First-principles data

When ScZnBi in I4/mmm is calculated with r²SCAN-L, the density of states within about 0.2 eV of the Fermi energy is 0.768 states/eV per atom.

When LaAgIn5 in P4/mmm (-2.25% biaxial strain in (001), no Poisson relaxation) is calculated with MS-B86bl (remark: doubtful), the density of states within about 0.2 eV of the Fermi energy is 0.404 states/eV per atom.

We ran DFT (PBEsol) on Pd5Ag2Te in I4mm (-1.2% uniaxial strain along [001]) and found that its density of states within about 0.2 eV of the Fermi energy is 0.468 states/eV per atom, its energy difference ΔE with respect to the unstrained lattice is 0.573 meV per atom and its σ (uniaxial, tension positive) is -1.024 GPa.

We ran DFT-LDA on NiCuAl in Imma and found that its density of states within about 0.2 eV of the Fermi energy is 0.484 states/eV per atom.

We ran mBEEF on Fe3Sn2 in R-3m (3 GPa) and found that its density of states within about 0.2 eV of the Fermi energy is 0.420 states/eV per atom, its degree of spin polarisation around E_F is -1.12 % and its maximum atom-resolved spin moment is 2.350 μ_B. In experiments on Fe3Sn2 (R-3m) at ambient pressure, the ordered moment is 2.1 μB (single crystal, for Fe, 5 K, saturation magnetization per Fe).

We ran r²SCAN+SOC on La2YO2 in I4/mmm (+3.6% [100] uniaxial strain) and found that its density of states within about 0.2 eV of the Fermi energy is 1.063 states/eV per atom.

We ran DFT-LDA on Mn2Mo2Cr3Ru in Pmmm and found that its density of states within about 0.2 eV of the Fermi energy is 1.136 states/eV per atom, its degree of spin polarisation around E_F is 19.17 % and its maximum atom-resolved spin moment is 2.478 μ_B.

We ran DFT (PBEsol) on Pt2Co2GeSi3 in Pm (under +5.4% shear between [001] and [010]) and found that its density of states within about 0.2 eV of the Fermi energy is 0.237 states/eV per atom, its energy difference ΔE with respect to the unstrained lattice is 14.10 meV per atom and its shearing stress (τ) is 6.194 GPa.